DFT results

r2SCAN+U run on Li₂Ni₅MnO₈ [Immm] finished: average volume per atom = 9 Å3/atom
r2SCAN+rVV10 run on Hg₄InSbSe₄ [R3m] finished: average volume per atom = 30 Å3/atom
r2SCAN+rVV10 run on Pd2SnS12 [P-1] finished: average volume per atom = 23 Å3/atom
r2SCAN run on Nb4MoN3 [I4mm] finished: E_form = -0.9 eV/atom
r2SCAN run on ScGeO₂(BO₃) [P1̄] finished: calculated direct gap Eg^dir = 4.78 eV
r2SCAN+U run on Cu₅MnSc₆O₁₃ [P6̄m2] (remark: the magnetic order is undecided) finished: maximum local magnetic moment = 3.11 μB, magnetisation μ0M = 0.00 T
r2SCAN run on RbPO3 [Cmcm] finished: average volume per atom = 16 Å3/atom [lab value: RbPO3 (P21/c): volume = 16.50 Å³/atom (diffraction)]
r2SCAN run on Mn₂Cu₃Ga [R3̄m] finished: magnetic moment = 0.0 μB/atom
r2SCAN run on Sr3NiZn2Sb4 [P-1] finished: average volume per atom = 28 Å3/atom
HSE06 run on Na₃SmSb₂ [Ia3̄] (remark: 4f levels left out) finished: calculated VBM–CBM gap = 1.9 eV
PBEsol run on CoNi₆Zn [Fm3̄m] finished: E_form = -0.1 eV/atom
r2SCAN+rVV10 run on Ba5Sb3 [P63/mcm], (10-12) surface finished: E_surf = 0.6 J/m²
r2SCAN run on FeN [P4₂/mmc] finished: average volume per atom = 10 Å3/atom [lab value: FeN (F-43m): volume = 9.99 Å³/atom (diffraction)]
r2SCAN run on Y2CoVN4 [P21/c] finished: average volume per atom = 12 Å3/atom
r2SCAN+rVV10 run on BiCu(CO₃)₂ [P2₁] finished: E_form = -1.3 eV/atom
r2SCAN+U run on alpha-Fe2O3 [R-3c], (0001) surface finished: E_surf = 1.4 J/m² [lab value: Fe2O3 (R-3c): mean surface energy = 1.357 J/m²]